Sc2ZrNi4Si4 (scandium zirconium nickel silicide) [Immm, #71] by r²SCAN → a 3.821 angstrom, length of lattice vector b 6.409 angstrom, unit-cell edge length c 12.61 angstrom
stannite Cu2SiTe4Zn [I-42m, #121], Sn_Cu, 1 in 8 by r²SCAN → a 6.067 angstrom, unit-cell edge length c 12.12 angstrom, average nearest-neighbor distance at the 4-coordinate dopant site 2.992 angstrom, change in average atomic volume 4.873 %
WAu9Sn2 [R3], far pair by r²SCAN → a 10.16 angstrom, unit-cell edge length c 14.62 angstrom, d_min(W–W) 4.861 angstrom
La8P4S3 [C2/m, #12] by r²SCAN → a 11.92 angstrom, length of lattice vector b 11.95 angstrom, unit-cell edge length c 8.440 angstrom
Cl17PW6 [Imm2, #44] by r2SCAN+D3(BJ) → a 6.764 angstrom, length of lattice vector b 15.80 angstrom, unit-cell edge length c 10.11 angstrom
Sr-Mg-Au-Al compound Sr2MgAu3Al4 [C222, #21], Si_Al (site 1 of 3), 1 in 12 by r²SCAN → a 6.276 angstrom, length of lattice vector b 6.290 angstrom, unit-cell edge length c 10.97 angstrom, average nearest-neighbor distance at the 4-coordinate dopant site 2.567 angstrom, change in average atomic volume -0.617 %
NaCrSe2 (sodium chromium selenide) [R3m, #160] by r²SCAN → a 3.745 angstrom, unit-cell edge length c 20.73 angstrom, mass per unit volume 4.608 g/cm³, mean NN distance 2.669 angstrom, shortest interatomic distance 2.563 angstrom
thortveitite (O7Sc2Si2) [C2/m, #12] by HSE06 → a 6.494 angstrom, length of lattice vector b 8.513 angstrom, unit-cell edge length c 4.688 angstrom, lattice parameter β (conventional cell) 102.8 degrees [expt.: a = 6.505, b = 8.501, c = 4.68 Å (295 K, powder X-ray diffraction, on the paper's own axes)]
InSiTe3 [P-31m, #162], Nb_Si, 1 in 6 by r2SCAN+rVV10 → a 7.141 angstrom, unit-cell edge length c 6.912 angstrom, average nearest-neighbor distance at the 4-coordinate dopant site 2.661 angstrom, change in average atomic volume -2.761 %
F2O6P2Sn [P-3, #147] by HSE06+D3 → a 5.076 angstrom, unit-cell edge length c 6.710 angstrom, mass per unit volume 3.490 g/cm³, mean NN distance 1.559 angstrom, mean layer spacing 6.710 angstrom
In3Ga3N2As4 [Cm] by r²SCAN → a 6.742 angstrom, length of lattice vector b 11.71 angstrom, unit-cell edge length c 6.701 angstrom
Fe-Pd compound FePd3 [C2/m, #12], Ag_Pd (site 3 of 3), 1 in 24 by r²SCAN → a 5.501 angstrom, length of lattice vector b 5.501 angstrom, unit-cell edge length c 8.124 angstrom, average nearest-neighbor distance at the 12-coordinate dopant site 2.757 angstrom, change in average atomic volume 0.483 %
Sr2Au6AgZn [C2/m] by r²SCAN → a 12.76 angstrom, length of lattice vector b 5.494 angstrom, unit-cell edge length c 9.104 angstrom
CuO3Si [Pmma, #51] by HSE06+D3 (remark: not the ground state) → a 8.861 angstrom, length of lattice vector b 2.831 angstrom, unit-cell edge length c 4.668 angstrom [expt.: a = 8.774, b = 2.833, c = 4.636 Å (orthorhombic, CuGeO3 type, powder, standard setting, X-ray diffraction, on the paper's own axes)]
Cd2Hg8S5Se5 [Cm], In substituting for Hg (site 8 of 8), 1 in 16 by r²SCAN → a 30.54 angstrom, length of lattice vector b 4.288 angstrom, unit-cell edge length c 8.581 angstrom, average nearest-neighbor distance at the 4-coordinate dopant site 2.563 angstrom, change in average atomic volume 0.709 %
Dy-Pd-Bi compound DyPdBi [F-43m, #216], Ag_Pd, 1 in 8 by GGA-PBEsol → a 6.675 angstrom, average nearest-neighbor distance at the 8-coordinate dopant site 2.940 angstrom, change in average atomic volume 1.241 %
Pd2PtSe3Te3 [P3m1, #156] by r²SCAN → a 3.922 angstrom, unit-cell edge length c 15.40 angstrom
ordered PbSe0.25Te0.75 [Pm, #6] by HSE06 → a 7.729 angstrom, length of lattice vector b 4.461 angstrom, unit-cell edge length c 8.031 angstrom
La2Pd4InSi3 [P-4m2] by r²SCAN → a 4.323 angstrom, unit-cell edge length c 10.36 angstrom
CaMgIn [Pnma] by r²SCAN → a 7.779 angstrom, length of lattice vector b 4.850 angstrom, unit-cell edge length c 8.755 angstrom, mass per unit volume 3.604 g/cm³, mean NN distance 3.068 angstrom, shortest interatomic distance 2.917 angstrom
V-Co compound VCo [Pm-3m, #221] by GGA-PBEsol → a 2.857 angstrom, mass per unit volume 7.827 g/cm³, mean NN distance 2.474 angstrom, average nearest-neighbor distance around Co (CN = 8) 2.474 angstrom
AlB2Mn2 MAB phase by GGA-PBEsol → a 2.876 angstrom, length of lattice vector b 11.02 angstrom, unit-cell edge length c 2.804 angstrom, mass per unit volume 5.923 g/cm³, mean NN distance 1.996 angstrom, average nearest-neighbor distance around Al (CN = 2) 2.266 angstrom [expt.: a = 2.921, b = 11.071, c = 2.897 Å (single crystal, 296 K, single-crystal X-ray diffraction, on the paper's own axes)]
Ti-Ir-Co compound Ti3IrCo2 [P-3m1, #164], Mn_Co (site 2 of 3), 1 in 12 by GGA-PBEsol → a 4.238 angstrom, unit-cell edge length c 10.39 angstrom, average nearest-neighbor distance at the 14-coordinate dopant site 2.779 angstrom, change in average atomic volume -0.125 %
Mo-Al compound MoAl5 [R-3c, #167], Cu_Mo, 1 in 8 by r²SCAN → a 4.888 angstrom, unit-cell edge length c 26.37 angstrom, average nearest-neighbor distance at the 12-coordinate dopant site 2.787 angstrom, change in average atomic volume 0.002 %